Task: estimate the DFT (r2SCAN) result for trigonal C₄GeHf₂Ti in P3m1.
Answer: cell volume per atom 14.3 Å³ per atom

Task: estimate the HISS result for ZrOsGe in P-62m.
Answer: electronic density of states near the Fermi level (within about 0.2 eV) 0.372 states/eV per atom

Q: What does DFT (LDA) give for orthorhombic GeSi in Fmmm (under 3 GPa pressure)?
A: The cell volume per atom is 21.4 Å³ per atom.

Q: What does PBE0-1/3+SOC give for rhombohedral BiBr₆Fr in R3̄ (biaxial ε∥ = +2.25%, (112̄0) plane)?
A: The calculated lowest direct bandgap is 2.559 eV.

Q: What does WC give for trigonal Ag₂Pd₃PtS₆ in P3̄m1 (under 16 GPa pressure)?
A: The softest optical mode frequency at q = 0 (negative if unstable) is 89.22 1/cm.

Q: What does optB88-vdW+U give for rhombohedral Ba₂Mn₂O₈Sr in R3̄m (biaxial ε∥ = +1.5%, (0001) plane)?
A: The highest spin moment of any atom is 1.852 μ_B.

Q: What does hybrid DFT (HSE06) give for tetragonal Ba₂O₆RuSn in P4/mmm (remark: doubtful)?
A: The softest optical mode frequency at q = 0 (negative if unstable) is 95.03 1/cm.

Task: estimate the BEEF-vdW result for tetragonal HfZn₂Zr₃ in P4mm.
Answer: cell volume per atom 20.5 Å³ per atom

Task: estimate the DFT (r2SCAN) result for orthorhombic CdTe₂Zn in Pmc2₁ ([100]–[001] shear strain: +3%).
Answer: nearest-neighbor distance averaged over all atoms 2.694 angstrom, d_min(Zn–first shell) 2.645 angstrom and d_max from Zn to its first coordination shell 2.679 angstrom

Q: What does DFT (LDA) give for trigonal AlGa₅In₂P₈ in P3m1?
A: The calculated lowest direct bandgap is 0.628 eV.

Q: What does hybrid DFT (HSE06) give for trigonal As₃GaIn₃Sb in P3m1?
A: The cell volume per atom is 28.7 Å³ per atom.

Q: What does PET-OMAD-S (machine-learned potential) give for half-Heusler VCoSn in F-43m?
A: The cell volume per atom is 15.7 Å³ per atom.

Task: estimate the MS-PBEl result for AgGaTeS in I212121 (remark: doubtful: it includes the strain energy of another functional's geometry).
Answer: ΔE_mix vs. I4̄2d AgGaS₂ and I4̄2d AgGaTe₂ 39.33 meV atom⁻¹

Task: estimate the HSE06+D3(BJ) result for Au3SF2 in Immm (+2.4% uniaxial strain along [100], other dimensions held) (remark: without LO-TO splitting).
Answer: ω_max(Γ) 367 1/cm

Task: estimate the r2SCAN+rVV10 result for TaNi2B2 in I4/mmm.
Answer: cell volume per atom 9.5 Å³ per atom

Task: estimate the WC result for tetragonal AlGeMn in I4mm.
Answer: calculated band-gap energy 0.32 eV
In experiments on AlGeMn (P4/nmm), the band gap is 0 eV (metallic, no gap).